First-principles data

rhombohedral Zn<sub>5</sub>S<sub>3</sub>SeTe (No. 160), biaxially strained by -1.2% in the (0001) plane by MACE-MPA-0 (machine-learned potential) => E<sub>strained</sub> − E<sub>unstrained</sub> 2.358 meV atom⁻¹, average in-plane stress (tensile positive) -1.411 GPa
monoclinic Na<sub>2</sub>Cu<sub>4</sub>S<sub>3</sub> (No. 12) by r2SCAN => volume per atom 16.3 Å³ per atom [measured: volume = 16.50 Å³/atom (diffraction)]